First-principles data

Q: What does HSEsol give for bcc elemental tantalum?
A: The bulk modulus is 215 GPa.
In experiments on Ta (Im-3m), the bulk modulus is 193 GPa.

Task: estimate the AM05, under hydrostatic pressure result for chalcopyrite CuGaS2 in I-42d.
Answer: bulk modulus 85 GPa
In experiments on CuGaS2 (I-42d), the bulk modulus is 97 GPa (chalcopyrite).

Task: estimate the SCAN, Reuss's bound, as under hydrostatic pressure result for strontianite (strontium carbonate).
Answer: bulk modulus 61 GPa
As measured, SrCO3 (Pnma) has a bulk modulus of 62 GPa (powder, high-pressure X-ray diffraction).

Q: What does vdW-DF3-opt2 give for body-centered cubic molybdenum?
A: The bulk modulus is 273 GPa.
Experimentally, it has a bulk modulus of 272 GPa.

Task: estimate the revPBE+D3 result for alpha-silver gallate.
Answer: bulk modulus 144 GPa
Experimentally, it has a bulk modulus of 172 GPa (delafossite, powder, high-pressure X-ray diffraction).

Task: estimate the BLYP result for post-perovskite calcium iridate.
Answer: bulk modulus 147 GPa
Experiment gives it a bulk modulus of 181 GPa (single crystal, single-crystal compression to 8 GPa).

Q: What does LDA give for rock-salt europous oxide?
A: The bulk modulus is 128 GPa.
Experimentally, it has a bulk modulus of 110 GPa (298 K).

Q: What does r2SCAN+D3 give for alpha-zirconium?
A: The bulk modulus is 97 GPa.
Experiment gives it a bulk modulus of 92 GPa (hcp (alpha), 300 K, XRD P-V-T data).

Q: What does r2SCAN+D4 give for calcite-type manganous carbonate?
A: The bulk modulus is 112 GPa.
In the lab, MnCO3 (R-3c) shows a bulk modulus of 107 GPa (calcite structure, powder, 300 K, high-pressure energy-dispersive XRD).

Q: What does LDA, Reuss's bound, as under hydrostatic pressure give for BaMgF4 in Cmc21?
A: The bulk modulus is 61 GPa.
Experimentally, it has a bulk modulus of 60.65 GPa (orthorhombic, 293 K, adiabatic, Hill average of measured single-crystal constants, ultrasonic pulse).

Q: What does SCAN give for cubic perovskite potassium trifluoromanganate in Pm-3m, no. 221?
A: The bulk modulus is 73 GPa.
Experimentally, it has a bulk modulus of 64.89 GPa (cubic perovskite, 298 K, adiabatic, from single-crystal elastic constants, ultrasonic pulse).

Task: estimate the rVV10 result for YAB (YAl3(BO3)4) in R32.
Answer: bulk modulus 188 GPa

Task: estimate the r2SCAN+D3 result for skutterudite cobalt triphosphide.
Answer: bulk modulus 164 GPa
Experimentally, it has a bulk modulus of 152 GPa (skutterudite).

Task: estimate the revPBE result for w-aluminium nitride.
Answer: bulk modulus 187 GPa
Experimentally, it has a bulk modulus of 201 GPa.

Task: estimate the revPBE+D3, Reuss's bound, as under hydrostatic pressure result for kagome metal CsTi3Bi5.
Answer: bulk modulus 30 GPa

Q: What does BLYP give for Cr2AlC MAX phase in P63/mmc?
A: The bulk modulus is 154 GPa.
As measured, it has a bulk modulus of 166 GPa (anvil cell compression).

Q: What does r2SCAN+rVV10 give for η′-Cu6Sn5?
A: The bulk modulus is 99 GPa.
Experimentally, it has a bulk modulus of 84.4 GPa (ultrasonic pulse-echo).

Task: estimate the vdW-DF3-opt2 result for Cu3 Sb1 Se4 in I-42m, no. 121.
Answer: bulk modulus 63 GPa

Q: What does PET-OMAD, Reuss's bound at 300 K, on a structure that the potential relaxed and DFT didn't give for Ca5(PO4)3F in P63/m?
A: The bulk modulus is 83 GPa.
In experiments on it, the bulk modulus is 98 GPa (fluorapatite).

Q: What does MS2 give for gamma-TiAl in P4/mmm?
A: The bulk modulus is 115 GPa.
Measurements on TiAl (γ, P4/mmm) find a bulk modulus of 110 GPa (298 K).

Task: estimate the vdW-DF-cx result for hedenbergite (CaFeSi2O6).
Answer: bulk modulus 120 GPa
In the lab, it shows a bulk modulus of 120.4 GPa (Brillouin scattering).

Q: What does optB86b-vdW give for γ-copper monobromide?
A: The bulk modulus is 49 GPa.
In the lab, CuBr (F-43m) shows a bulk modulus of 38.7 GPa.

Task: estimate the r2SCAN0 result for alpha-BeH2 in Ibam.
Answer: bulk modulus 28 GPa

Q: What does vdW-DF2 give for Be3Al2Si6O18 beryl?
A: The bulk modulus is 163 GPa.
Experimentally, Be3Al2Si6O18 (P6/mcc) has a bulk modulus of 176.57 GPa (beryl, single crystal, 298 K, adiabatic, sample of density 2.724 g/cm3, Hill average from single-crystal elastic constants, ultrasonic pulse).